At the GW (G₀W₀@HSE06) level, O replacing F (next to 8 F, 1 La, 1 Na and 2 Sr) in NaSrLaF₆ in #143 (O doping level: 5.56%) (remark: doubtful) shows a theoretical largest gap near E_F of 6.258 eV. According to DFT-HSE06, I replacing Te (next to 1 Cd and 3 Zn) in CdZnTe₂ in #156 (site fraction 1/18) has a theoretical largest gap near E_F of 1.572 eV and a theoretical energy gap between occupied and unoccupied states of 0.000 eV. At the DFT-HSE06 level, CuMoO4 in Cmcm (remark: doubtful) shows a theoretical largest gap near E_F of 3.504 eV. At the DFT-HSE06 level, Zn substituting for Li in KLiCu2Br4 in I222 (1 in 4) shows a theoretical largest gap near E_F of 2.446 eV and a theoretical energy gap between occupied and unoccupied states of 0.000 eV. As measured, Sr4Ti3O10 (I4/mmm) has a band gap of 3.39 eV (film, 49.3 nm, in the basal plane, ellipsometry and reflectivity). At the DD-r2SCANH level, Ruddlesden–Popper Sr₄Ti₃O₁₀ shows a theoretical largest gap near E_F of 3.892 eV and a theoretical energy gap between occupied and unoccupied states of 3.892 eV. At the DFT-PBEsol level, As substituting for Mo in scheelite-type SrMoO4 in I41/a (1 in 4) shows a theoretical largest gap near E_F of 3.593 eV and a theoretical energy gap between occupied and unoccupied states of 0.000 eV. According to DFT-HSE06, Al replacing Sn in Sr₂CaSnTe₄ in #10 (site fraction 1/4) has a theoretical largest gap near E_F of 0.737 eV, a theoretical energy gap between occupied and unoccupied states of 0.473 eV, a net spin magnetic moment per cell of 1 μ_B and a largest on-site spin moment of 0.369 μ_B. According to HSE06+D3(BJ), Sr₃Bi₂S₄Te₂ in #166 has a theoretical largest gap near E_F of 1.582 eV and a theoretical energy gap between occupied and unoccupied states of 1.582 eV. At the LAK level, Ag substituting for Na in RbNaS in P4/nmm (1 in 8) shows a theoretical largest gap near E_F of 2.733 eV and a theoretical energy gap between occupied and unoccupied states of 2.733 eV. According to GW (G₀W₀@r2SCAN), SnGeSi₄N₈ in #82 has a theoretical largest gap near E_F of 4.565 eV and a theoretical energy gap between occupied and unoccupied states of 4.565 eV. At the HSE06+D3(BJ) level, SbAt₃ in #148 shows a theoretical largest gap near E_F of 1.926 eV and a theoretical energy gap between occupied and unoccupied states of 1.926 eV. According to DFT-HSE06, Mg replacing Li (4-fold site) in K₂Li₃I₅ in #12 (site fraction 1/9) has a theoretical largest gap near E_F of 3.241 eV, a theoretical energy gap between occupied and unoccupied states of 1.048 eV, a net spin magnetic moment per cell of 1 μ_B and a largest on-site spin moment of 0.373 μ_B. According to PBEsol0, SrTiF6 in Fm-3m has a theoretical largest gap near E_F of 7.752 eV and a theoretical energy gap between occupied and unoccupied states of 7.752 eV. According to DFT-PBEsol, BaMnZnSe₃ in #63 (remark: not the ground state) has a theoretical largest gap near E_F of 0.269 eV and a theoretical energy gap between occupied and unoccupied states of 0.269 eV. At the DFT (LDA) level, a neutral Sb-on-Al antisite (next to 2 As and 2 Sb) in InAl3As3Sb in P1 (32-atom cell) shows a theoretical largest gap near E_F of 0.535 eV and a theoretical energy gap between occupied and unoccupied states of 0.000 eV. According to HSE06+D3(BJ), F replacing O in BaP₂O₄H₄ in #68 (site fraction 1/16) (remark: doubtful) has a theoretical largest gap near E_F of 2.788 eV. In the lab, undoped MgTe (β, wurtzite, P63mc) shows a band gap of 3.49 eV (direct). At the r2SCAN+D3(BJ)-ATM level, W replacing Mg in wurtzite magnesium telluride in #186 (site fraction 1/36) shows a theoretical largest gap near E_F of 1.114 eV and a theoretical energy gap between occupied and unoccupied states of 0.000 eV. According to MS1, Cs₂CaCd₂O₄ in #12 has a theoretical largest gap near E_F of 1.887 eV and a theoretical energy gap between occupied and unoccupied states of 1.887 eV. According to DFT-PBEsol, neutral Hg on the Al site in KHg₂AlS₄ in #23 (supercell size: 32 atoms) (remark: doubtful: the moment doesn't fit the electron count, so bands are partly filled on this k-mesh) has a theoretical largest gap near E_F of 1.289 eV and a theoretical energy gap between occupied and unoccupied states of 0.000 eV. According to DFT-PBEsol, neutral vanadium on the Mg site (site 2 of 3) in Mg₃VO₄ in #13 (supercell size: 32 atoms) has a theoretical largest gap near E_F of 0.560 eV and a theoretical energy gap between occupied and unoccupied states of 0.560 eV. At the DD-r2SCANH level, P replacing O (site 4 of 5) in Bi₂Se₃O₁₀ in #15 (site fraction 1/20) shows a theoretical largest gap near E_F of 3.488 eV, a theoretical energy gap between occupied and unoccupied states of 3.488 eV, a net spin magnetic moment per cell of 1 μ_B and a largest on-site spin moment of 0.411 μ_B. According to r2SCAN+D3(BJ)-ATM, Ge replacing As (site 2 of 2) in In₇P₃As₄ in #146 (site fraction 1/8) has a theoretical largest gap near E_F of 0.369 eV and a theoretical energy gap between occupied and unoccupied states of 0.000 eV. According to r2SCAN+rVV10, In replacing Ga (site 3 of 4) in Ga₄Al₃P₂As₅ in #160 (site fraction 1/12) has a theoretical largest gap near E_F of 1.233 eV and a theoretical energy gap between occupied and unoccupied states of 1.233 eV. At the DFT-HSE06 level, In₃GaPAs₃ in #1 shows a theoretical largest gap near E_F of 0.661 eV and a theoretical energy gap between occupied and unoccupied states of 0.661 eV. At the HSE06+D3(BJ) level, HBiSe2O6 in Cmc21 shows a theoretical largest gap near E_F of 5.193 eV and a theoretical energy gap between occupied and unoccupied states of 5.193 eV. Experiment gives In0.5Al0.5P (zincblende random alloy, F-43m) a smallest direct gap of 2.6 eV (film, low-temperature optical absorption). At the DFT-HSE06 level, Mg replacing In (site 3 of 3) in InAlP₂ in #6 (site fraction 1/6) shows a theoretical largest gap near E_F of 2.004 eV and a theoretical energy gap between occupied and unoccupied states of 0.000 eV. At the DFT-r2SCAN level, Br replacing Te in Cs₂PdSeTe in #8 (site fraction 1/7) (remark: doubtful) shows a theoretical largest gap near E_F of 0.446 eV. At the DFT-PBEsol level, neutral P on the As site in Ba₃As₂P in #189 (supercell size: 36 atoms) shows a theoretical largest gap near E_F of 0.319 eV and a theoretical energy gap between occupied and unoccupied states of 0.319 eV. At the HSE06+D3(BJ) level, a neutral missing S atom (site 2 of 5) in Ga₈Se₃S₅ in #1 (supercell size: 32 atoms) shows a theoretical largest gap near E_F of 0.907 eV and a theoretical energy gap between occupied and unoccupied states of 0.907 eV. At the r2SCAN+rVV10 level, Na2Ga2O2SSe in Pm shows a theoretical largest gap near E_F of 2.898 eV and a theoretical energy gap between occupied and unoccupied states of 2.898 eV. According to DFT-HSE06, ScIn₄GaN₆ in #8 has a theoretical largest gap near E_F of 1.568 eV and a theoretical energy gap between occupied and unoccupied states of 1.568 eV. According to DD-PBE0, CdZn₅S₅Se in #8 has a theoretical largest gap near E_F of 2.489 eV and a theoretical energy gap between occupied and unoccupied states of 2.489 eV.